compound; space group; system; measured; theory; remark; highest zone-center phonon [cm⁻¹]
MgZn5Se2Te4; P3m1; -; -; GGA-PBEsol; without LO-TO splitting; 274
LaInTe2; R3m; -; -; DFT-LDA; without LO-TO splitting; 134
Zr2WIn; P4/mmm; -; -; HSE; without LO-TO splitting; 228
Cs2AgRhF6; Fm-3m; -; -; SevenNet-0 (machine-learned potential); without LO-TO splitting; 437
Mg3Zn2O5; R-3m; -; -; rigid-ion Morse (force field); without LO-TO splitting; 722
HfAgGa; P-6m2; -; -; GGA-PBEsol; without LO-TO splitting; 224
Ba2Ag2S2Se; C2/m; +3% biaxial strain in the (001) plane; -; r²SCAN; without LO-TO splitting; 214
Zr3SSe5; P3m1; -; -; HSE06+D3(BJ); without LO-TO splitting; 333
Hf2ZrGa3Al6; Fmmm; -0.8% biaxial strain in the (001) plane; -; r²SCAN; without LO-TO splitting; 355
MgPb2SnS4; P2/m; +2.4% uniaxial strain along [100], other dimensions held; -; PET-OMat-S (machine-learned potential); without LO-TO splitting; 236
HfPd2Al; P63/mmc; -; -; GGA-PBEsol; without LO-TO splitting; 327
rock-salt InAs; Fm-3m; +2% biaxial strain in the (001) plane; unstrained InAs (zinc blende, F-43m): highest zone-centre phonon 218.7 cm⁻¹ (300 K, micro-Raman backscattering); GGA-PBEsol; without LO-TO splitting; 140
Pb5SSe3Te; I4mm; -2.25% uniaxial strain along [001], other dimensions held; -; GGA-PBEsol; without LO-TO splitting; 198
L12 TiNi3; -; -; -; PET-OMat-S (machine-learned potential); without LO-TO splitting; 271
Zr4W; I4/m; on the lattice of Ta4W; -; PET-OMat-S (machine-learned potential); without LO-TO splitting; 225
Ir2InSn; P4/mmm; -; -; HSE; without LO-TO splitting; 198
Ni2B; I4/mcm; at 3 GPa; -; r²SCAN; without LO-TO splitting; 507
AsSeF; P21/m; -; -; r²SCAN+D3(BJ); without LO-TO splitting; 591
L12 TiPd3; -; -; -; HSEsol; without LO-TO splitting; 227
Ca2MoO5; C2; at 9 GPa; -; GGA-PBEsol; without LO-TO splitting; 822
VNbC2; Pmm2; -; -; r²SCAN; without LO-TO splitting; 569
CrCoGe; P63/mmc; -; -; HSE; without LO-TO splitting; 287
SrOBr; C2/m; -; -; HSE06+D3; without LO-TO splitting; 920
In2Al3P4Sb; R3m; -; -; PET-OMat-S (machine-learned potential); without LO-TO splitting; 425